Calculated properties

* Pb$_{3}$P$_{2}$Se$_{6}$ (P-3, #147), uniaxial [1-100] strain of -2%: r²SCAN volume 28.7 Å^3/atom
* double perovskite Ba$_{2}$CuOsO$_{6}$, (001) plane strained biaxially by -4.5%: SevenNet-l3i5 (machine-learned potential) (remark: doubtful) E(ε) − E(0) 7.216 meV per atom, average in-plane stress (tensile positive) -1.725 GPa
* CuFeBr$_{2}$I$_{2}$ (P1, #1), +2% biaxial strain in (010), no Poisson relaxation: HSE06 magnetic moment per atom 0.00 Bohr magnetons per atom
* Hf2CS MAX phase (P63/mmc): r²SCAN volume 14.8 Å^3/atom
* Ti$_{4}$ZrSe$_{10}$ (P-3m1, #164), shear strain of +2.25% between the [1-100] and [11-20] directions: rev-vdW-DF2 computed band-gap energy 0.00 eV
* A-type La$_{2}$O$_{3}$, uniaxial [11-20] strain of +2%: PBE0@PBE computed band-gap energy 6.37 eV; vs experimental value: unstrained La2O3 (P-3m1): band gap 5.5 eV (optical edge)
* ZrTiN$_{2}$ (C2, #5), (010) plane strained biaxially by -1.5%: r²SCAN volume 10.6 Å^3/atom
* SrCaMgPAs (Cmc21), +3.6% biaxial strain in the (100) plane: HSE06 lattice constant a 4.233 Å, b-axis lattice constant 17.22 Å, cell length c 7.516 Å, theoretical density 3.127 g/cm³, avg. NN distance r$_{NN}$ 2.791 Å, shortest bond length from Mg to its first coordination sphere 2.559 Å
* UNCl (P4/nmm), +3% uniaxial strain along [001], other dimensions held: GGA-PBEsol largest local magnetic moment (spin contribution) 1.552 μ_B, E(ε) − E(0) 2.183 meV per atom, applied uniaxial stress (σ > 0 for tension) 1.313 GPa
* SrCaIrGaO$_{6}$ (Cm, #8), uniaxial [001] strain of +1%: r²SCAN largest local magnetic moment (spin contribution) 1.103 μ_B, E(ε) − E(0) 0.733 meV per atom, applied uniaxial stress (σ > 0 for tension) 2.203 GPa
* AgAu$_{2}$Al$_{3}$In (Amm2, #38), lattice parameters set to AgCu$_{2}$Al$_{3}$In values: GGA-PBEsol near-Fermi-level density of states (DOS, window half-width ≈ 0.4 eV) 0.361 states/eV per atom
* Sb$_{4}$SSe$_{3}$Te$_{2}$ (R3m, #160), (0001) plane strained biaxially by -1%: r²SCAN+rVV10 computed band-gap energy 0.53 eV
* Ti5Cu3Ga2 (P3m1): r²SCAN theoretical density 6.197 g/cm³, avg. NN distance r$_{NN}$ 2.672 Å, lattice constant a 2.854 Å, cell length c 21.63 Å, average Ga-site bond length (12 nearest neighbors) 2.772 Å
* elpasolite Cs$_{2}$NaScCl$_{6}$, (001) plane strained biaxially by -2%: GGA-PBEsol E(ε) − E(0) 3.820 meV per atom, average in-plane stress (tensile positive) -1.147 GPa
* LiH$_{3}$O$_{2}$ (C2/m, #12), (001) plane strained biaxially by -1.5%: HSE06+D3 electron effective mass m* 0.55 m₀
* Ba2MgRhO6 (Fm-3m): rSCAN (remark: not the ground state) near-Fermi-level density of states (DOS, window half-width ≈ 0.2 eV) 0.162 states/eV per atom, spin polarization near E$_{F}$ -72.61 %, largest local magnetic moment (spin contribution) 1.396 μ_B
* LaPtPdAl2 (P4/nmm): PET-OMat-S (machine-learned potential) G$_{VRH}$ 16.80 GPa, E$_{Hill}$ 47.81 GPa, second-order elastic constant C$_{11}$ 142.7 GPa, second-order elastic constant C$_{12}$ 76.46 GPa, second-order elastic constant C$_{13}$ 89.89 GPa, second-order elastic constant C$_{33}$ 137.2 GPa
* TiSnPtS$_{6}$ (R3, #146), (0001) plane strained biaxially by -1%: r²SCAN+D3(BJ) electron effective mass m* 1.25 m₀
* FePtNi$_{4}$ (Cmmm, #65), (100) plane strained biaxially by +4.5%: GGA-PBEsol volume 11.8 Å^3/atom
* Co5Ga4Al (P4/mmm): GGA-PBEsol second-order elastic constant C$_{44}$ 129.3 GPa, Voigt-Reuss-Hill Poisson ratio ν$_{VRH}$ 0.314, speed of sound (longitudinal, polycrystalline) 5.991 km s⁻¹, polycrystalline transverse sound velocity 3.121 km s⁻¹, Debye temperature from elastic constants 461.9 K
* Hg2BiSbO6 (R-3): GW (G0W0 from r²SCAN) computed band-gap energy 2.31 eV
* GaAl$_{4}$N$_{5}$ (I4/m, #87), uniaxial [100] strain of -4.5%: HSE06 computed band-gap energy 4.67 eV
* Zr$_{2}$Si (I4/mcm, #140): HSE06 near-Fermi-level density of states (DOS, window half-width ≈ 0.2 eV) 0.267 states/eV per atom
* TaSn$_{4}$S$_{7}$Se$_{3}$ (P3m1, #156): r²SCAN+D3(BJ) formation energy from the elements -0.62 eV/atom